Calculations on tetragonal Ga₂PSb (P-4m2) with r²SCAN yield an a of 4.090 Å, a c-axis lattice parameter of 5.808 Å, a mass density of 4.993 g/cm³ and an average nearest-neighbor distance of 2.468 Å.
With GGA-PBEsol, we obtain for monoclinic Ca₂Sb₂O₇ (C2/m) an a of 6.706 Å, a b of 9.929 Å, a c-axis lattice parameter of 5.414 Å, a mass density of 4.087 g/cm³, an average nearest-neighbor distance of 1.958 Å and a β (conventional cell) of 100.9 deg.
With r²SCAN, we obtain for orthorhombic Al₂Ru₃Si (Cmmm) an a of 4.185 Å, a b of 12.51 Å, a c-axis lattice parameter of 2.951 Å, a mass density of 8.281 g/cm³ and an average nearest-neighbor distance of 2.524 Å.
Calculations on tetragonal Ru₅CoTa₂ (I4/mmm) (under an applied pressure of 3 GPa) with r²SCAN yield an a of 5.409 Å, a c-axis lattice parameter of 7.632 Å, a mass density of 13.77 g/cm³, an average nearest-neighbor distance of 2.702 Å, a minimum distance from Ru to its nearest neighbors of 2.702 Å and a longest Ru–X distance (X = first-shell neighbor) of 2.705 Å.
With r²SCAN, we obtain for monoclinic AgCu₅ (P2/m) an a of 3.701 Å, a b of 3.701 Å, a c-axis lattice parameter of 5.747 Å, a mass density of 9.467 g/cm³, an average nearest-neighbor distance of 2.540 Å and a mean interatomic distance between silver and its 12 nearest neighbouring atoms of 2.631 Å.
With r²SCAN, we obtain for trigonal AlIn₂NSb₂ (P3m1) an a of 4.168 Å, a c-axis lattice parameter of 10.36 Å, a mass density of 5.481 g/cm³ and an average nearest-neighbor distance of 2.380 Å.
Calculations on AlW4 (I4/m) with r²SCAN yield an a of 7.015 Å, a c-axis lattice parameter of 3.180 Å, a mass density of 16.18 g/cm³ and an average nearest-neighbor distance of 2.686 Å.
With r²SCAN, we obtain for orthorhombic Al₂GaInP₄ (Amm2) an a of 3.940 Å, a b of 7.896 Å, a c-axis lattice parameter of 11.13 Å, a mass density of 3.475 g/cm³, an average nearest-neighbor distance of 2.384 Å and a minimum distance from Al to its nearest neighbors of 2.343 Å.
Calculations on orthorhombic Sn₂HfGeO₈ (Cmmm) with r²SCAN yield an a of 6.624 Å, a b of 6.644 Å, a c-axis lattice parameter of 6.269 Å, a mass density of 7.421 g/cm³ and an average nearest-neighbor distance of 1.976 Å.
Calculations on BaSrGe4As4 (P2/m) with r²SCAN+rVV10 yield an a of 6.972 Å, a b of 4.035 Å, a c-axis lattice parameter of 8.996 Å, a mass density of 5.533 g/cm³, an average nearest-neighbor distance of 2.720 Å and a β (conventional cell) of 104.9 deg.
Calculations on rhombohedral ScLa₄ (R-3m) (under an applied pressure of 1.5 GPa) with r²SCAN yield an a of 3.598 Å, a c-axis lattice parameter of 43.49 Å, a mass density of 6.137 g/cm³, an average nearest-neighbor distance of 3.474 Å, a minimum distance from La to its nearest neighbors of 3.391 Å and a longest La–X distance (X = first-shell neighbor) of 3.698 Å.
Calculations on TiSnPtS6 (R3) (at 2 GPa) with r²SCAN+D3(BJ) yield an a of 6.088 Å, a c-axis lattice parameter of 16.55 Å, a mass density of 5.196 g/cm³, an average nearest-neighbor distance of 2.406 Å, a minimum distance from S to its nearest neighbors of 2.386 Å and a longest S–X distance (X = first-shell neighbor) of 2.561 Å.
Calculations on rhombohedral CrLaO₃ (R-3c) with GGA-PBEsol (remark: not the ground state) yield an a of 5.512 Å, a c-axis lattice parameter of 13.11 Å, a mass density of 6.901 g/cm³ and an average nearest-neighbor distance of 2.050 Å. As measured, CrLaO3 (R-3c) has a = 5.53, c = 13.354 Å (diffraction). As measured, CrLaO3 (perovskite, Pnma) has a density of 6.74 g/cm³.
Calculations on tetragonal Sn₄AuPd (P4/mmm) with r²SCAN yield an a of 4.652 Å, a c-axis lattice parameter of 6.646 Å, a mass density of 8.983 g/cm³, an average nearest-neighbor distance of 2.837 Å and a mean interatomic distance between palladium and its 8 nearest neighbouring atoms of 2.827 Å.
With r²SCAN, we obtain for MgAgSe2O6 (C2/m) (+1.2% uniaxial strain along [100]) an a of 8.436 Å, a b of 5.434 Å, a c-axis lattice parameter of 6.457 Å, a mass density of 4.342 g/cm³, an average nearest-neighbor distance of 1.768 Å and a minimum distance from Mg to its nearest neighbors of 2.025 Å.
With r²SCAN, we obtain for cubic Zn₃Zr (Pm-3m) an a of 4.034 Å, a mass density of 7.270 g/cm³ and an average nearest-neighbor distance of 2.852 Å.
With r²SCAN+D3(BJ), we obtain for rhombohedral TaS₂ (R-3m) an a of 3.362 Å, a c-axis lattice parameter of 18.13 Å, a mass density of 6.878 g/cm³, an average nearest-neighbor distance of 2.464 Å, a minimum distance from Ta to its nearest neighbors of 2.464 Å and a longest Ta–X distance (X = first-shell neighbor) of 2.464 Å. In the lab, TaS2 (phase not stated) shows a density of 6.86 g/cm³.
With r²SCAN, we obtain for ZrPdAg (I4mm) an a of 3.508 Å, a c-axis lattice parameter of 8.758 Å, a mass density of 9.412 g/cm³ and an average nearest-neighbor distance of 2.830 Å.
With r²SCAN, we obtain for monoclinic PbN₃Cl (P2₁/m) an a of 5.416 Å, a b of 4.247 Å, a c-axis lattice parameter of 7.599 Å, a mass density of 5.507 g/cm³, an average nearest-neighbor distance of 1.841 Å and a β (conventional cell) of 100.8 deg.
Calculations on trigonal TiWSi₃C₅ (P3m1) (uniaxially strained by -0.8% along [11-20]) with r²SCAN yield an a of 3.133 Å, a c-axis lattice parameter of 13.47 Å and a mass density of 5.486 g/cm³.
Calculations on wolframite-type NbScO₄ with HSE06 yield an a of 4.807 Å, a b of 5.678 Å, a c-axis lattice parameter of 5.082 Å, a mass density of 4.834 g/cm³, an average nearest-neighbor distance of 1.935 Å and a β (conventional cell) of 91.17 deg.
Calculations on monoclinic HgNO₂ (P2₁/c) (under an applied pressure of 6 GPa) with r²SCAN+D3(BJ) yield an a of 3.267 Å, a b of 10.29 Å, a c-axis lattice parameter of 6.362 Å, a mass density of 7.899 g/cm³, an average nearest-neighbor distance of 1.497 Å and a minimum distance from O to its nearest neighbors of 1.222 Å.
With HSE06, we obtain for tetragonal BSi₂P (I-42d) (under an applied pressure of 8 GPa) an a of 4.866 Å, a c-axis lattice parameter of 9.663 Å, a mass density of 2.843 g/cm³, an average nearest-neighbor distance of 2.041 Å, a minimum distance from B to its nearest neighbors of 1.971 Å and a longest B–X distance (X = first-shell neighbor) of 1.971 Å.
Calculations on tetragonal Al₂AgNiRu (I4mm) (biaxially strained by +2.25% in the (001) plane) with r²SCAN yield an a of 3.052 Å, a c-axis lattice parameter of 14.89 Å, a mass density of 7.699 g/cm³, an average nearest-neighbor distance of 2.563 Å, a minimum distance from Ru to its nearest neighbors of 2.537 Å and a longest Ru–X distance (X = first-shell neighbor) of 3.052 Å.